DFT results

We ran DFT (PBEsol) on the L12-ordered Au3Ag (111) surface (7.0 Å film) and found that its work function is 5.15 eV.

We ran DFT (PBE) on the Cu3Se2 (100) surface in P-421m (6.4 Å film) and found that its work function is 5.35 eV.

We ran PBE+D3(BJ) on a two-dimensional (2D) nanosheet of tantalum(IV) sulfide (TaS2) in R-3m (1 layer) and found that its work function is 5.03 eV. Experimentally, TaS2 (P63/mmc) has a work function of 5.6 eV.

We ran DFT (PBE) on a (100)-oriented film of BaMgGe (about 12 Å thick, with In for the outermost Mg) and found that its work function is 3.21 eV.

We ran DFT (LDA) on the epsilon-titanium(II) oxide (10-10) surface (11.4 Å film) and found that its work function is 3.89 eV. When TiO (phase not stated) is measured, the work function is 4.7 eV (photoemission spectroscopy).

When a sheet of SrHfSe6 is calculated with DFT (r2SCAN) (remark: doubtful), the work function is 4.95 eV.

We ran DFT (PBE) on the ZrTiN2 (110) surface in P4/mmm (6.7 Å film) and found that its work function is 2.44 eV.

When the LaRu2P2 (101) surface in I4/mmm (3.8 Å film) is calculated with DFT (PBEsol), the work function is 4.46 eV.

When the Pt4GeSi (100) surface in C2/m (13.3 Å film) is calculated with DFT (PBE), the work function is 4.84 eV.

We ran PBE+D3(BJ) on a two-dimensional (2D) nanosheet of titanium(III) oxide chloride (TiOCl) in Pmmn (1 layer) and found that its work function is 5.14 eV.

When the NbMoAs2 (100) surface in Imm2 (8.3 Å film) is calculated with DFT (PBE), the work function is 4.32 eV.

When the ZrNb (001) surface in P21/m (17.0 Å film) is calculated with DFT (PBE), the work function is 3.44 eV.

We ran DFT (PBEsol) on the (111) surface of L12 TaCo3 in Pm-3m (4.1 Å film) and found that its work function is 4.85 eV.

When the (111) surface of zirconium (Zr) in Fm-3m (7.7 Å film) is calculated with DFT (r2SCAN), the work function is 4.39 eV. Experiment gives Zr (α, P63/mmc) a work function of 4.05 eV.

When the CoNiGeSi (100) surface in P21 (4.5 Å film) is calculated with DFT (PBEsol), the work function is 4.68 eV.

We ran optB88-vdW on the (100) surface of tin antimonide (SnSb) in I-4m2 (9.1 Å film) and found that its work function is 4.32 eV.

We ran DFT (PBE) on the (001) surface of ZrVP in Pnma (11.7 Å film) and found that its work function is 3.89 eV.

When the (010) surface of molybdenum diphosphide (MoP2) in Cmc21 (11.1 Å film) is calculated with DFT (LDA), the work function is 5.08 eV.

When the YMnAs2 (100) surface in P4/nmm (7.7 Å film) is calculated with DFT (r2SCAN), the work function is 4.00 eV.

We ran DFT (r2SCAN) on As substituting for S (As_S) in a sheet of tungsten disulphide (WS2) (12.5% As) and found that its work function is 5.96 eV.

When the (110) surface of Ti2MoAl in Fm-3m (6.7 Å film) is calculated with DFT (LDA), the work function is 4.73 eV.

We ran r2SCAN+D4 on the (110) surface of LiIn in Pm-3m (4.7 Å film) and found that its work function is 3.57 eV.

When the VTiCN (11-20) surface in R3m (7.4 Å film) is calculated with DFT (PBE), the work function is 3.72 eV.

When the RuPdGe2 (010) surface in Pmn21 (5.8 Å film) is calculated with DFT (PBE), the work function is 4.76 eV.